First-principles data

- trigonal europium zinc antimonide (EuZn₂Sb₂) in P3̄m1: r2SCAN+rVV10 formation energy -0.59 eV/atom
- tetragonal rubidium barium hydride (RbBaH₃) in P4/nmm: r2SCAN meta-GGA calculated band gap 2.83 eV
- tetragonal Li₄AsCl in I4₁/a: r2SCAN meta-GGA formation energy -1.17 eV/atom
- NaCuTe in P63/mmc: the study of doping limits (r2SCAN+rVV10, against HSE06's band edges) p-type doping limit above the valence-band top -1.06 eV, n-type doping limit below the conduction-band bottom 1.47 eV
- monoclinic LuBiO₂Cl₂ in P2₁/m: r2SCAN+D4 magnetic moment 0.00 μB/atom
- trigonal CdTaAsO₆ in P312: r2SCAN+rVV10 volume 11.8 Å³/atom
- orthorhombic scandium iridium boride (ScIrB₄) in Cmmm: r2SCAN meta-GGA magnetic moment 0.00 μB/atom
- NiAs-type BaO in P63/mmc: r2SCAN meta-GGA formation energy -2.74 eV/atom [experiment: BaO (Fm-3m): formation enthalpy = -548 kJ/mol (298.15 K)]
- 10 µm of 4H-Al3GaN4, doped to 8e15 cm⁻³: PBE bands corrected to HSE06 with PBE electron-phonon scattering, in energy-diffusion and device equations breakdown voltage 3950 V, peak field at breakdown 4.79 MV/cm
- LaMg3P3 in Pnma: HSE06 hybrid DFT calculated band gap 1.06 eV
- tetragonal Sr₃Y₂Pd₅ intermetallic in P4/mmm: DFT-LDA magnetic moment 0.00 μB/atom
- trigonal lithium titanium fluoride (Li₂TiF₆) in P3̄1m: r2SCAN+rVV10 volume 9.9 Å³/atom [experiment: Li2TiF6 (P42/mnm): volume = 10.64 Å³/atom (diffraction)]
- NdScTe3 in Cmcm: r2SCAN meta-GGA energy above competing phases 0 meV/atom, states at Fermi level 0.02 per eV per atom
- high-temperature GeSe₂: optB86b-vdW density 4.39 g/cm³, energy above competing phases -8 meV/atom [experiment: density = 4.39 g/cm³ (layered, α-GeS2 type)]
- monoclinic sodium aluminum molybdenum oxide (NaAlMo₂O₈) in C2/c: NEVPT2 energy of Cr³⁺'s ⁴T2 band 2.12 eV, energy of Cr³⁺'s ⁴T1(F) band 3.16 eV
- orthorhombic ZrPdAu intermetallic in Cmcm, (001) facet: RPBE barrier to splitting gaseous H2 in RPBE 0.42 eV, barrier to splitting adsorbed H2 in RPBE 0.50 eV, transition-state energy for splitting H2 in RPBE 0.42 eV, adsorption energy of whole H2 in RPBE -0.09 eV, energy of H2's fragments side by side in RPBE -0.17 eV